DFT results

tetragonal Rb3IrO4 [I4/mmm]; r2SCAN; energy of formation -1.4 eV/atom
CrRuAl3 [Cmcm]; r2SCAN; density 5.58 g/cm³; energy above competing phases 81 meV/atom; cohesive energy 4.59 eV/atom; states at Fermi level 0.17 per eV per atom
tetragonal ScCo2Pt [P4mm]; r2SCAN; volume 14 Å³/atom
orthorhombic Ru2VO7 [Pnma]; r2SCAN+rVV10; density 5.37 g/cm³; energy above competing phases 46 meV/atom; cohesive energy 5.40 eV/atom; states at Fermi level 0.15 per eV per atom
Sc3Si4Bi3 [P2/m]; r2SCAN+rVV10; density 6.36 g/cm³; energy above competing phases 65 meV/atom
UReO6 [R32]; r2SCAN+rVV10; density 7.66 g/cm³; energy above competing phases 32 meV/atom; cohesive energy 6.36 eV/atom; states at Fermi level 0.11 per eV per atom
triclinic CoMn2WO6 [P-1]; r2SCAN+U; volume 12 Å³/atom
rhombohedral Bi2O3 [R-3c]; r2SCAN; volume 16 Å³/atom; vs observed: Bi2O3 (P-421c): volume 16.91 Å³/atom (diffraction)